Simulation summary

We ran HSE06+D3 on a sheet of SnTeS4 (P2/m) (1 layer) and found that its calculated smallest direct gap is 1.680 eV.

We ran HSE06 on a La2LuScO6(11-20) slab (P3m1, No. 156) (7.4-Å-thick slab) and found that its calculated smallest direct gap is 4.047 eV.

We ran r2SCAN on a Rb2AgRhCl6(11-20) slab (P-3m1, No. 164) (10.4-Å-thick slab) and found that its calculated smallest direct gap is 1.363 eV.

When an In3Ga2PAs4(010) slab (Cm, No. 8) (4.2-Å-thick slab) is calculated with LDA, the calculated smallest direct gap is 1.818 eV.

Measurements on bulk InP (F-43m) find a band gap of 1.35 eV (300 K). We ran HISS on an indium(III) phosphide(001) slab (P42/mnm, No. 136) (14.6-Å-thick slab) and found that its calculated smallest direct gap is 1.782 eV.

We ran HSE06 on K3NbO2S2 (Fmm2) and found that its calculated smallest direct gap is 4.507 eV.

We ran HISS+SOC on a SrIn2SnO6(11-20) slab (R-3, No. 148) (5.5-Å-thick slab) and found that its calculated smallest direct gap is 4.079 eV.

As measured, bulk PbSe0.5Te0.5 (alloy, Fm-3m) has a band gap of 0.3 eV (300 K, optical gap). We ran r2SCAN on the (100) surface of Pb2SeTe (Pmmn) (17.7 Å film) and found that its calculated smallest direct gap is 0.887 eV.

We ran HSE12+SOC on Fr5HF4 (I4/m, No. 87) and found that its calculated smallest direct gap is 4.698 eV.

We ran LDA on a sheet of HfTeHI (R3m) (1 layer) and found that its calculated smallest direct gap is 2.006 eV.

When a CaMg2AsSb(11-20) slab (P3m1, No. 156) (9.0-Å-thick slab) is calculated with HSE06, the calculated smallest direct gap is 1.742 eV.

Experimentally, bulk Ca2SnO4 (Pbam) has a band gap of 5.05 eV. When the (100) surface of Ca2SnO4 (Pbam) (8.6 Å film) is calculated with HSE06, the calculated smallest direct gap is 3.028 eV.

When a Pb2CdSeTe2(110) slab (C2/m, No. 12) (8.3-Å-thick slab) is calculated with HSE06, the calculated smallest direct gap is 1.929 eV.

We ran HSE12s on CsZnBr3 (C2/m, No. 12) and found that its calculated smallest direct gap is 5.180 eV.

When an Ag2S3(100) slab (Fdd2, No. 43) (12.0-Å-thick slab) is calculated with HISS, the calculated smallest direct gap is 2.362 eV.

We ran HSE06 on an In2BiTe(001) slab (Cmcm, No. 63) (12.4-Å-thick slab) and found that its calculated smallest direct gap is 0.350 eV.

In the lab, bulk Bi2Se2Te (alloy, R-3m) shows a band gap of 0.25 eV (ARPES at 10-80 K). When a Bi2Se2Te(100) slab (Immm, No. 71) (10.6-Å-thick slab) is calculated with HSE06, the calculated smallest direct gap is 0.852 eV.

We ran HISS on a GaAlS3(010) slab (Pnma, No. 62) (5.3-Å-thick slab) and found that its calculated smallest direct gap is 3.786 eV.

We ran HSE06 on the (11-20) surface of BaRhTeO6 (P312) (10.5 Å film) and found that its calculated smallest direct gap is 2.418 eV.

When Sr2SiO4 (P21/m) is calculated with PBEsol, the calculated smallest direct gap is 4.571 eV.

We ran HISS on the (001) surface of Cs2AgCl (Cmcm) (14.6 Å film) (remark: doubtful: the gap is so narrow that the bands may be crossed or inverted) and found that its calculated smallest direct gap is 0.087 eV.

When a 2D sheet of HgTeSe2 (C2/m, No. 12) (layer number N = 1) is calculated with HSE06+D3, the calculated smallest direct gap is 2.289 eV.

When a thin (110)-oriented layer of ordered InP0.5Sb0.5 (film thickness ~9 Å) is calculated with TM, the calculated smallest direct gap is 1.203 eV.

When a (001) film of RhNbO4 (about 13 Å thick (on the ordered crystal's own axes), with Se for the outermost O) is calculated with HSE06, the calculated smallest direct gap is 1.177 eV.

We ran MS-PBEl on a HfSeTe(110) slab (F-43m, No. 216) (11.0-Å-thick slab) (remark: doubtful: the gap is so narrow that the bands may be crossed or inverted) and found that its calculated smallest direct gap is 0.125 eV.

We ran HSE06 on magnesium tetraboride (Pnma, No. 62) and found that its calculated smallest direct gap is 1.149 eV.

We ran HSEsol on the (010) surface of Sc5GaN6 (C2/m) (9.4 Å film) and found that its calculated smallest direct gap is 2.152 eV.

We ran HSE06 on ordered Ge0.25Si0.75 (I-42d, No. 122) and found that its calculated smallest direct gap is 1.189 eV.

When Ag2GeO3 (Cmc21) is calculated with HSE06 (remark: doubtful: it relaxed to a cell whose proportions differ from the given one's by over 8%), the calculated smallest direct gap is 1.696 eV.

When a 2D sheet of PbZnSe2 (P63mc, No. 186) (layer number N = 1) is calculated with HSE06, the calculated smallest direct gap is 1.087 eV.

We ran HISS+SOC on a K4ZnSb2(10-10) slab (R-3m, No. 166) (8.6-Å-thick slab) and found that its calculated smallest direct gap is 0.925 eV.

When the (101) surface of Hg2SiS4 (I-42m) (15.1 Å film) is calculated with HSE06, the calculated smallest direct gap is 2.847 eV.